- ordered Pb2ZnSe0.5Te2.5 (Pm, no. 6): PBE formation energy from the elements -0.4 eV/atom
- Cd2AsI, sheet: HSE06 (remark: doubtful) ionization potential (IP) 4.8 eV
- ZnPb3O4 (P4mm, no. 99), -0.5% uniaxial strain along [100]: HSE06@PBE calculated bandgap 2.3 eV
- ScGe2SbTe5 (P3m1, no. 156): LDA mh* (harmonic average over directions) 0.129 m_0
- CsCl-type cesium iodide (Pm-3m, no. 221): PBEsol volume 46 A^3/atom [experiment: volume 47.62 Å³/atom (diffraction)]
- In7AlP6As2 (Pm): LDA formation energy from the elements -0.2 eV/atom
- Ga5AlSb6 (P3m1), +1.5% biaxial strain in the (11-20) plane, other dimensions held: r2SCAN strain energy per atom 4.923 meV/atom, average of the two in-plane principal stresses (tension taken as positive) 1.843 GPa
- TiVGe2Si2 (C2): LDA N(E) within ~0.2 eV of EF 0.355 states/eV per atom